Computed values

ScInN2 (space group Pmmn, orthorhombic); DFT (PBE); calculated E_gap: 1.80 eV
RuAl, (110)-oriented slab, approximately 12 Å thick, with Ti on the outermost Al sites; DFT (PBE); calculated E_gap: 0.00 eV
(001)-oriented rock-salt BaO surface, 14.0-Å-thick slab; HSE06@PBE; calculated E_gap: 3.34 eV [expt.: bulk BaO (cubic, Fm-3m): band gap = 3.8 eV (300 K)]
(010)-oriented TiVSi4 surface (space group Amm2, orthorhombic), 7.0-Å-thick slab; DFT (r2SCAN); calculated E_gap: 0.00 eV
(010)-oriented CdTaVO6 surface (space group Cm, monoclinic), 5.5-Å-thick slab; DFT (PBEsol); calculated E_gap: 2.00 eV
ScAlO3 (space group R3c); PBE0; calculated E_gap: 7.49 eV
BiSbS3 (space group C2/m), sheet, 1 layer; PBEsol+D3; calculated E_gap: 0.66 eV
(11-20)-oriented InGa2AsSb2 surface (space group P3m1, trigonal), 4.3-Å-thick slab; PBE+D3(BJ); calculated E_gap: 1.12 eV
Li3SbSe3 (space group R-3, rhombohedral); HSE03; calculated E_gap: 2.14 eV
K3SbO4 (space group P2/c, monoclinic); HSE06@PBE; calculated E_gap: 3.70 eV
Cs2AgSbCl6 double perovskite (space group Fm-3m, cubic); HSE06@PBE; calculated E_gap: 2.16 eV
(110)-oriented antifluorite Li2S surface, 4.0-Å-thick slab; DFT (PBEsol); calculated E_gap: 3.41 eV
periclase (MgO), (001)-oriented surface, 8.5-Å-thick slab; hybrid DFT (HSE06); calculated E_gap: 4.89 eV [expt.: bulk MgO (Fm-3m): band gap = 7.83 eV]
(010)-oriented Sr2CN2Cl2 surface (space group C2/m, monoclinic), 8.5-Å-thick slab; revPBE+D3(BJ); calculated E_gap: 3.30 eV
(100)-oriented LaRhGe3 surface (space group I4mm, tetragonal), 8.8-Å-thick slab; WC; calculated E_gap: 0.00 eV [expt.: bulk LaRhGe3 (I4mm): band gap = 0 eV (a metal, no gap)]
(010)-oriented Ta2O5 surface (space group Cmmm, orthorhombic), 19.5-Å-thick slab; HSE06@PBE; calculated E_gap: 2.79 eV [expt.: bulk Ta2O5 (Amm2): band gap = 4.0 eV (powder, diffuse reflectance)]
LiBi2NbO6 (space group Pm, monoclinic); HSEsol; calculated E_gap: 3.49 eV
Ga3Te2Se (space group C2/m, monoclinic), 2D form, 2L; HSE06@PBE; calculated E_gap: 1.87 eV [expt.: Ga3Te2Se (alloy, C2/m): band gap = 1.78 eV (nanostructure, room-temperature photoluminescence)]
3R-NbS2 (space group R3m), sheet, 3 layers; LDA (VWN); calculated E_gap: 0.00 eV [expt.: bulk NbS2 (2H, P63/mmc): band gap = 0 eV (a metal, no gap)]
MnPtS4 (space group P2/m, monoclinic), 2D form, 1-layer slab; rev-vdW-DF2; calculated E_gap: 0.50 eV
In2AlGaN4 (space group Pm); HSE06@PBE; calculated E_gap: 1.62 eV
M-YTaO4 (space group C2/c); BLYP; calculated E_gap: 3.99 eV [expt.: optical gap = 5.0 eV (single crystal, absorption edge from Tauc plots of polarized transmittance)]
L10 PdPt (space group P4/mmm), (101) surface, 9.1 Å film; DFT (PBEsol); calculated E_gap: 0.00 eV
α-quartz SiO2 (space group P3121); r2SCAN+rVV10; calculated E_gap: 6.21 eV [expt.: band gap = 9.0 eV (quartz, approximate)]